Computed values

zinc-blende InP, Ni atom occupying an In lattice site, 1/16 substitution by r²SCAN (remark: doubtful: the moment doesn't fit the electron count, so bands are partly filled on this k-mesh) => computed maximum gap around the Fermi energy 0.445 eV, computed occupied-unoccupied gap 0.000 eV [experiment: undoped InP (F-43m): band gap 1.35 eV (300 K)]
In4ZnCdO8 [C2/m, No. 12] by HSE06 => computed maximum gap around the Fermi energy 1.747 eV, computed occupied-unoccupied gap 1.747 eV
RuCs4O4, (010)-oriented film, thickness t ≈ 13 Å (ordered-cell indices), S substitution at the outermost O sites by GGA-PBEsol => DOS near EF (about ±0.2 eV) 0.360 states/eV per atom
Zn2Ag2La [I4/mmm, No. 139], (100) slab, 4.3 Å slab by HSE12s => computed bandgap 0.0 eV
Sr8Si3GeO16 [P1] by r²SCAN => conduction-band effective mass 0.46 m0
IrHf2 [I4/mmm, No. 139], (100) slab, 8.1 Å slab by SG4 => surface energy σ 2.7 J m-2
Cd3SSe2 [Cc, No. 9], (010) slab, 19.1 Å slab by r²SCAN => electron affinity 4.5 eV
NaCl-type GaTe, Si atom occupying a Ga lattice site, 1/27 substitution by r²SCAN+SOC (remark: doubtful) => DOS near EF (about ±0.4 eV) 0.465 states/eV per atom
Ti3Zr2C5 [R-3m, No. 166], neutral Ti on the Zr site, 40 atoms per supercell, pure elements as reference by GGA-PBEsol => ΔEf 0.1 eV
TiNi2Al5, (100) film, about 8 Å thick (on the ordered crystal's own axes) by OFR2 => electron work function 4.5 eV
TiMnF6 [Fm-3m, No. 225], (001) slab, 15.8 Å slab by r²SCAN+rVV10 => E_vac − E_VBM 6.7 eV
ScAg8Zn2 [C2/m] by GGA-PBEsol => incompressibility 113 GPa
Mg3Au4Zn [P4/mmm], (110) surface, 4.6 Å film by r²SCAN => computed bandgap 0.0 eV
RuKO3 [R-3m, No. 166], (10-11) slab, 8.9 Å slab by HSE06 (remark: doubtful) => computed direct gap Eg,dir 0.868 eV
InAg4Au [P3m1, No. 156], (11-20) slab, 8.9 Å slab by HSE06 => computed bandgap 0.0 eV
NiCu3Te4 [P-43m, No. 215], P atom occupying a Te lattice site, 1/16 substitution by r²SCAN+SOC (remark: doubtful: it includes the strain energy of another functional's geometry) => substitutional energy 0.4 eV
W5RuPt4 [P4/mmm] by r²SCAN => a 2.733 Å, c 20.32 Å, crystallographic density Dx 19.71 g/cc, average nearest-neighbour interatomic distance 2.725 Å, minimum interatomic distance 2.708 Å
Ba3NiO4 [R-3c] by GGA-PBEsol => total spin magnetic moment of the cell 8 μ_B, maximum spin magnetic moment on a single atom 1.231 μ_B
Sn3Co2 [P63/mmc, No. 194], (0001) slab, 12.6 Å slab by HISS => DOS near EF (about ±0.2 eV) 0.354 states/eV per atom
Ag7In6 [R-3m], neutral In vacancy (8-fold site), 26-atom cell by r²SCAN => DOS near EF (about ±0.4 eV) 0.339 states/eV per atom
GaCeO3 [Pnma, No. 62], (001) slab, 8.1 Å slab by GGA-PBEsol => net spin moment 0.1 μ_B/atom
NbK3O2S2 [Fmm2, No. 42], (110) slab, 10.3 Å slab by GGA-PBEsol => E_vac − E_VBM 5.4 eV
4H-SiC, As atom occupying a C lattice site (site 2 of 2), 6.25% As doping by HSE06 => computed maximum gap around the Fermi energy 0.782 eV, computed occupied-unoccupied gap 0.000 eV [experiment: undoped SiC (4H, P63mc): band gap 3.2 eV (scanning tunnelling spectroscopy)]
Y2Mg3 [P4/mmm, No. 123] by HSE06 => computed bandgap 0.0 eV
Al3Ga2In2Sb7 [P1, No. 1], neutral Sb on the Al site (site 2 of 3), 28 atoms per supercell, pure elements as reference by GGA-PBEsol => ΔEf 1.6 eV
Mo3WSe6Te2 [Cm, No. 8], Br atom occupying a Se lattice site (site 6 of 6), 1/12 substitution by LDA => computed maximum gap around the Fermi energy 0.465 eV, computed occupied-unoccupied gap 0.000 eV
CoMgK2H6 [P-3m1, No. 164] by SG4 => computed bandgap 0.0 eV
BiCu2YO2Se2 [P4mm, No. 99], P atom occupying a Se lattice site (site 1 of 2), 1/8 substitution by N12 (remark: doubtful) => total spin magnetic moment of the cell 0.332 μ_B, maximum spin magnetic moment on a single atom 0.046 μ_B
Al4CrHf [Pmma, No. 51] by PBEsol+DMFT => largest screened d-shell local moment in the paramagnetic phase 1.240 μ_B, maximum short-time (τ = 0) d-shell moment 2.301 μ_B
AlB3As4 [R3m, No. 160] by rMS-RPBEl => computed maximum gap around the Fermi energy 0.270 eV, computed occupied-unoccupied gap 0.270 eV
In8Rh4Ir2SrBa [P2/m, No. 10] by vdW-DF2 (remark: doubtful: it includes the strain energy of another functional's geometry) => heat of formation -0.2 eV/atom
ScHf3Al8 [P3m1], neutral Hf vacancy (next to 12 Al, 1 Hf and 3 Sc), 36-atom cell by HISS => DOS near EF (about ±0.4 eV) 0.276 states/eV per atom